DFT results

wurtzite-stannite Cu2S4SnZn, biaxial ε_∥ = +2.4%, (010) plane by SevenNet-l3i5 (machine-learned potential) => average volume per atom 20.9 A^3/atom [measured: unstrained Cu2S4SnZn (I-4): volume 20.02 Å³/atom (293 K, diffraction)]
HfSe2Te2Zr in P2/m, No. 10 by vdW-DF3-opt1 => average volume per atom 27.3 A^3/atom
AgBiCu2Se4 in I-42m, No. 121 by DFT (LDA) => average volume per atom 23.8 A^3/atom
Ti3Ta5 in P4/mmm by MACE-MPA-0 (machine-learned potential) (remark: doubtful: it relaxed to a cell whose proportions differ from the given one's by over 8%) => average volume per atom 17.8 A^3/atom
V4Mo3Cu in P4/mmm by PET-OMat-S (machine-learned potential) => average volume per atom 14.1 A^3/atom
Cl6CsInPb in P312, No. 149, biaxial ε_∥ = -1.5%, (0001) plane by DFT (PBEsol) => average volume per atom 35.7 A^3/atom
CaCuP2Sr in Cmc21, No. 36 by DFT (PBEsol) => average volume per atom 21.9 A^3/atom
Cu3InSe6 in Cmmm, No. 65 by DFT (PBEsol) => average volume per atom 20.9 A^3/atom
CoOSc2 in R-3m, No. 166, uniaxial strain ε = -3% along [0001] by DFT (r2SCAN) => average volume per atom 13.4 A^3/atom
Se2Si in P-3m1, No. 164, biaxial ε_∥ = +0.75%, (0001) plane by HSE06+D3 => average volume per atom 21.8 A^3/atom [measured: unstrained Se2Si (Ibam): volume 28.28 Å³/atom (diffraction)]
CdBe3S3Se in Pmm2 by DFT (PBEsol) => average volume per atom 17.2 A^3/atom
BaCaHf2O6 in Pmm2 by SevenNet-l3i5 (machine-learned potential) => average volume per atom 14.5 A^3/atom